Calculated properties

Compound & Symmetry & System & Functional & Remark & Result & measured \\
\hline
tetragonal AuPd & P4/nmm, No. 129 & - & DFT-PBE & doubtful: the average over energy may be far from the value at the Fermi level itself, and can even change the other way & density of states N(E) averaged over approximately E_F ± 0.4 eV 0.776 states/eV per atom & - \\
monoclinic Mo2ReS8W & Cm, No. 8 & [010] axis strained uniaxially by -3% & r²SCAN+D3(BJ) & - & density of states N(E) averaged over approximately E_F ± 0.4 eV 0.205 states/eV per atom; E(ε) − E(0) 9.703 meV/atom; tension-positive uniaxial stress -6.111 GPa & - \\
monoclinic Co2GePt2Si & Pm, No. 6 & - & DFT-r2SCAN & - & density of states N(E) averaged over approximately E_F ± 0.4 eV 0.411 states/eV per atom; spin polarization ratio near the Fermi energy -20.73 %; highest spin moment of any atom 1.598 μB & - \\
GeFe2O4 & Fd-3m & +1.6% uniaxial strain along [111] & DFT-PBE & - & density of states N(E) averaged over approximately E_F ± 0.4 eV 0.486 states/eV per atom; spin polarization ratio near the Fermi energy -98.89 %; highest spin moment of any atom 3.603 μB; E(ε) − E(0) 0.892 meV/atom; tension-positive uniaxial stress 1.827 GPa & GeFe2O4 (Fd-3m): ordered moment 4.05 μB (for Fe, the largest amplitude of a modulated moment, at 1.8 K, by neutron diffraction, on a powder) \\
orthorhombic Si8TaTi6Zr & Pmm2, No. 25 & P = 4 GPa & DFT-PBE & - & density of states N(E) averaged over approximately E_F ± 0.4 eV 0.576 states/eV per atom & - \\
hexagonal Al2Ge2Ni7 & P-6m2, No. 187 & - & DFT-r2SCAN & - & density of states N(E) averaged over approximately E_F ± 0.4 eV 0.492 states/eV per atom & - \\
orthorhombic CoMnPd2 & Pmmm, No. 47 & lattice fixed to that of MnCoNi2 & DFT-PBEsol & - & density of states N(E) averaged over approximately E_F ± 0.4 eV 1.054 states/eV per atom; highest spin moment of any atom 2.667 μB & - \\
Ga7AlN3As5 & Cm & - & WC & - & density of states N(E) averaged over approximately E_F ± 0.4 eV 0.114 states/eV per atom & - \\
Os4AlGaO8 & F-43m & - & DFT-r2SCAN & - & density of states N(E) averaged over approximately E_F ± 0.4 eV 0.445 states/eV per atom; spin polarization ratio near the Fermi energy -45.43 %; highest spin moment of any atom 0.534 μB & - \\
LiSr2InSb2 & Pmn21 & +1.5% shear strain between [010] and [001] & DFT-PBE & - & density of states N(E) averaged over approximately E_F ± 0.4 eV 0.306 states/eV per atom; E(ε) − E(0) 0.301 meV/atom; shear stress σ_s 0.208 GPa & - \\
rhombohedral FeMn2Te3 & R-3c, No. 167 & P = 2 GPa & DFT-PBE & - & density of states N(E) averaged over approximately E_F ± 0.4 eV 1.037 states/eV per atom; spin polarization ratio near the Fermi energy -36.13 %; highest spin moment of any atom 2.823 μB & - \\
ZrSn3Se8 & R-3m & on the lattice of ZrSn3S8 & DFT-PBEsol & - & density of states N(E) averaged over approximately E_F ± 0.4 eV 0.282 states/eV per atom & - \\
Chevrel-phase Mo6NaSe8 & - & +3% biaxial strain in (10-10), no Poisson relaxation & GFN1-xTB (tight binding) & - & density of states N(E) averaged over approximately E_F ± 0.4 eV 0.978 states/eV per atom; E(ε) − E(0) 15.46 meV/atom; ⟨σ_∥⟩ (tension positive) 3.514 GPa & - \\
hexagonal AlC4SiTi6 & P-6m2, No. 187 & ε_biax = +1% in the (0001) plane & DFT (LDA) & - & density of states N(E) averaged over approximately E_F ± 0.4 eV 0.311 states/eV per atom & - \\
hexagonal Mo3S8Ta & P-6m2, No. 187 & ε_biax = +3% in the (0001) plane & PBE+D3(BJ) & - & density of states N(E) averaged over approximately E_F ± 0.4 eV 0.182 states/eV per atom; E(ε) − E(0) 24.16 meV/atom; ⟨σ_∥⟩ (tension positive) 7.356 GPa & - \\
Ta2W2S5Se3 & Cm & +3% biaxial strain in the (100) plane & PBE+D3(BJ) & - & density of states N(E) averaged over approximately E_F ± 0.4 eV 0.393 states/eV per atom; E(ε) − E(0) 24.83 meV/atom; ⟨σ_∥⟩ (tension positive) 6.825 GPa & - \\
HfZrMo2N4 & P-6m2 & - & DFT (LDA) & - & density of states N(E) averaged over approximately E_F ± 0.4 eV 0.299 states/eV per atom & - \\
orthorhombic As2HfOs2Ti & Amm2, No. 38 & ε_biax = +1% in the (100) plane & DFT-r2SCAN & doubtful: the average over energy may be far from the value at the Fermi level itself, and can even change the other way & density of states N(E) averaged over approximately E_F ± 0.4 eV 0.537 states/eV per atom & - \\
alpha-AlC2Ti3 & - & ε_biax = -1% in the (0001) plane & DFT-PBEsol & - & density of states N(E) averaged over approximately E_F ± 0.4 eV 0.326 states/eV per atom; E(ε) − E(0) 3.360 meV/atom; ⟨σ_∥⟩ (tension positive) -4.326 GPa & - \\
orthorhombic Hf3NbO8 & Pmm2, No. 25 & [001] axis strained uniaxially by -0.75% & optB88-vdW & doubtful & density of states N(E) averaged over approximately E_F ± 0.4 eV 0.304 states/eV per atom & - \\
trigonal SeSn4Te7 & P3m1, No. 156 & - & DFT-r2SCAN & - & density of states N(E) averaged over approximately E_F ± 0.4 eV 0.493 states/eV per atom & - \\
monoclinic Ga3P2Sb & P2/m, No. 10 & - & DFT-r2SCAN & - & density of states N(E) averaged over approximately E_F ± 0.4 eV 0.438 states/eV per atom & - \\
orthorhombic CHf4N7Ti4 & Amm2, No. 38 & - & DFT-PBEsol & - & density of states N(E) averaged over approximately E_F ± 0.4 eV 0.331 states/eV per atom & - \\
monoclinic Mo5N6W & C2/m, No. 12 & sheared by +4.5% between the [100] and [010] axes & optB88-vdW & - & density of states N(E) averaged over approximately E_F ± 0.4 eV 0.489 states/eV per atom & - \\